Simulation summary

Within HISS, LaCN₂F (P2₁/m) is found to have a computed minimum direct energy gap of 5.035 eV.
The (001) surface plane of NaSO₄ (P1̄) (11.5 Å film) was studied in hybrid DFT (HSE06), where its computed minimum direct energy gap equals 6.787 eV.
Within HISS, the (100) surface plane of Ca₂MgSe₃ (Immm) (8.1 Å film) is found to have a computed minimum direct energy gap of 2.649 eV.
The (010) surface of Cu2ZnSiSSe3 (Cm) (15.4 Å film) was studied in DFT (LDA), where its computed minimum direct energy gap equals 0.901 eV.
Within hybrid DFT (HSE06), the (110) surface plane of ZrPbO₄ (I4₁/a) (3.7 Å film) is found to have a computed minimum direct energy gap of 2.459 eV.
Mg2Zn3S5 (I-4m2) was studied in hybrid DFT (HSE06), where its computed minimum direct energy gap equals 3.653 eV.
Within hybrid DFT (HSE06), the (100) surface of AlB5N6 (C2) (7.9 Å film) is found to have a computed minimum direct energy gap of 3.485 eV.
Within r2SCAN+rVV10, the (001) surface plane of wolframite-type MgMoO₄ (9.8 Å film) is found to have a computed minimum direct energy gap of 3.527 eV. Measurements on bulk MgMoO4 (C2/m) find a band gap of 4.97 eV (single crystal, optical absorption edge).
Within AM05, the (010) surface plane of CsBC₂F₈ (P2₁/m) (7.5 Å film) is found to have a computed minimum direct energy gap of 6.540 eV.
The (010) surface plane of CaBiO₃ (P2₁/c) (9.0 Å film) was studied in DFT (r2SCAN), where its computed minimum direct energy gap equals 1.347 eV.
The (010) surface plane of CdTe (Pbca) (13.8 Å film) was studied in HISS+SOC, where its computed minimum direct energy gap equals 2.194 eV. Experimentally, bulk CdTe (F-43m) has a band gap of 1.45 eV (298 K).
Within DFT (PBEsol), a sheet of AsP (C2/m) (2 layers) is found to have a computed minimum direct energy gap of 0.855 eV. When bulk AsP (alloy, Cmce) is measured, the band gap is 0.23 eV (FTIR absorption).